Computed values

At the r2SCAN level, hexagonal Re$_{3}$Sc$_{2}$Li (P6$_{3}$/mmc) shows a volume of 16.8 Å³ per atom.
At the r2SCAN+U level, Ca2Ni5O12 (P-1) shows a volume of 11.2 Å³ per atom.
According to r2SCAN, monoclinic SnK$_{2}$Br$_{6}$ has a volume of 33.7 Å³ per atom.
According to r2SCAN, rhombohedral IrTlF$_{6}$ (R-3m) has a volume of 16.2 Å³ per atom.
According to r2SCAN, orthorhombic MoZnO$_{4}$ (C222$_{1}$) has a volume of 25.3 Å³ per atom. As measured, MoZnO4 (P-1) has a volume of 14.27 Å³/atom (diffraction).
At the HSE06 level, rhombohedral Ho$_{4}$Ba$_{3}$O$_{9}$ (R3) shows a volume of 16.7 Å³ per atom. Measurements on Ho4Ba3O9 (R3) find a volume of 16.86 Å³/atom (diffraction).
According to r2SCAN, orthorhombic TaCu$_{2}$KS$_{4}$ (Ama2) has a volume of 23.7 Å³ per atom.
According to r2SCAN+U+rVV10, FePO$_{4}$-II has a volume of 10.7 Å³ per atom. When FePO4 (P3121) is measured, the volume is 13.66 Å³/atom (293 K, diffraction).
According to r2SCAN, monoclinic MnLiF$_{4}$ (P2$_{1}$/c) has a volume of 10.9 Å³ per atom.
At the r2SCAN level, Pb3WO6 (C2) shows a volume of 16.2 Å³ per atom.
At the PBE+U level, cubic Mo$_{2}$BaKO$_{6}$ (F-43m) shows a volume of 13.4 Å³ per atom.
At the PBE level, tetragonal Sn$_{2}$Pt$_{5}$ (P4/mmm) shows a volume of 18.0 Å³ per atom.
According to r2SCAN, tetragonal Pt$_{4}$CaB$_{4}$ (P4$_{2}$/n) has a volume of 13.6 Å³ per atom.
At the PBE level, tetragonal Ni$_{8}$As (I4/mmm) (no spin) shows a volume of 11.1 Å³ per atom.
At the HSEsol level, orthorhombic BaTlPO$_{4}$ (Pnma) shows a volume of 16.6 Å³ per atom.
According to r2SCAN, cubic IrAgRb$_{2}$Br$_{6}$ (Fm-3m) has a volume of 30.0 Å³ per atom.
According to HSEsol, monoclinic PbCsBr$_{3}$ (C2/c) has a volume of 39.6 Å³ per atom. When PbCsBr3 (Pnma) is measured, the volume is 39.66 Å³/atom (293 K, diffraction).
According to r2SCAN, tetragonal Al$_{5}$Os$_{3}$ (P4/mmm) has a volume of 13.7 Å³ per atom.
According to rev-vdW-DF2, MgGa2Te4 (I-42m) has a volume of 32.1 Å³ per atom.
According to r2SCAN, hexagonal Cu$_{3}$Na$_{2}$KTe$_{3}$ (P-6m2) has a volume of 25.4 Å³ per atom.
According to r2SCANh, LiBiO3 (Pccn) has a volume of 11.6 Å³ per atom.
According to PBEsol, monoclinic LiAs$_{5}$O$_{12}$ (P2$_{1}$/m) has a volume of 10.6 Å³ per atom.
According to r2SCAN, tetragonal Li$_{5}$AsSe (P4/mmm) has a volume of 15.9 Å³ per atom.
According to r2SCAN+rVV10, orthorhombic CdNa$_{2}$S$_{2}$ (Ibam) has a volume of 23.1 Å³ per atom.